compound & symmetry & functional & remark & result & experimental value \\
\hline
ZnMg$_{2}$O$_{3}$ & No. 62 & r2SCAN+rVV10 & with a line 84% as strong at 400 cm⁻¹ & phonon frequency with the largest IR intensity 375 cm-1 & - \\
γ′-V2O5 & Pnma & r2SCAN+U & - & phonon frequency with the largest IR intensity 731 cm-1; I$_{IR}$ of the most intense line 2934 km/mol per formula unit; total integrated infrared absorption intensity per unit volume 147.98 km/mol per Å³; IR intensity ratio I$_{max}$/ΣI 21 %; highest Γ-point phonon frequency without LO–TO splitting 1084 cm-1 & V2O5 (layered V2O5 (PDF 41-1426), Pmmn): highest zone-centre phonon = 996 cm⁻¹ (powder, operando Raman spectroscopy) \\